Simulation summary

With PBE, we obtain for Ta2Nb5C7 [C2/m] (C2/m order with 33% unlike pairs) a formation energy of -0.6 eV atom⁻¹.
Calculations on HfCoNiSi2 [I-4m2, no. 119] (biaxially strained by +1.5% in the (100) plane, cell otherwise fixed) with PBEsol yield a theoretical VBM–CBM gap of 0.0 eV.
Calculations on BiSb3Te6 [R3m] (+1% biaxial strain in the (0001) plane) with PBE+D3(BJ) yield a strain energy Es of 1.274 meV atom⁻¹ and an average in-plane stress (tensile positive) of 0.644 GPa.
With SCAN, we obtain for W2Si3Ge [Amm2] (remark: doubtful: it includes the strain energy of another functional's geometry) a formation energy of -0.2 eV atom⁻¹.
Calculations on Li3SrScTe4 [P-43m, no. 215] with r2SCAN yield a theoretical VBM–CBM gap of 2.4 eV.
With PBE, we obtain for ZrNbC2 [R-3m] an average volume per atom of 12 Å³ per atom.
In experiments on unstrained FeAl (Pm-3m), the volume is 12.32 Å³/atom (diffraction). Calculations on B2 iron monoaluminide (+2% (001) biaxial strain) with CHGNet 0.3.0 (machine-learned potential) yield an average volume per atom of 12 Å³ per atom.
Calculations on AlBNAs [P-6m2, no. 187] with PET-OMAD-S+D3(BJ) (machine-learned potential) yield an average volume per atom of 15 Å³ per atom.
In the lab, BaZrO3 (Pm-3m) at ambient pressure shows a volume of 14.73 Å³/atom (diffraction). Calculations on cubic barium zirconate (pressure: 3 GPa) with PBEsol yield an average volume per atom of 14 Å³ per atom.
Calculations on Sr2WMoO6 [Fm-3m, no. 225] with PBEsol yield a density of states within about 0.2 eV of the Fermi energy of 0.334 states/eV per atom, an electron spin polarization in an energy window around EF of 7.72 % and a maximum atom-resolved spin moment of 0.286 Bohr magnetons.
With LDA, we obtain for LiW2O4 [Fd-3m, no. 227] (pressure: 9 GPa) a density of states within about 0.4 eV of the Fermi energy of 0.368 states/eV per atom.
With r2SCAN, we obtain for EuCd2PSb [P3m1, no. 156] a maximum atom-resolved spin moment of 6.532 Bohr magnetons.
Calculations on GaB3As4 [R3m, no. 160] with PET-OMat-S (machine-learned potential) yield a formation energy of 0.1 eV atom⁻¹.
With r2SCAN+rVV10, we obtain for La2HfGeO7 [Cm, no. 8] (pressure: 5 GPa) a theoretical smallest valence-to-conduction band gap at the same k-point of 3.480 eV.
Calculations on Gd2GaAlO6 [R3, no. 146] with MACE-MPA-0 (machine-learned potential) yield an elastic stiffness c44 of 60.55 GPa, a Poisson's ratio νH in the Hill approximation of 0.337, an aggregate compressional wave velocity VP of 5.830 km s⁻¹, a vt (polycrystal) of 2.892 km s⁻¹ and a Debye temperature ΘD from the average sound velocity of 420.3 K.
Experimentally, unstrained Cs2PtCl6 (Fm-3m) has an optical gap of 2.16 eV (powder). Calculations on Cs2PtCl6 [Fm-3m] (+1.5% uniaxial strain along [001]) with GW (G0W0 from PBE) yield a theoretical VBM–CBM gap of 4.5 eV.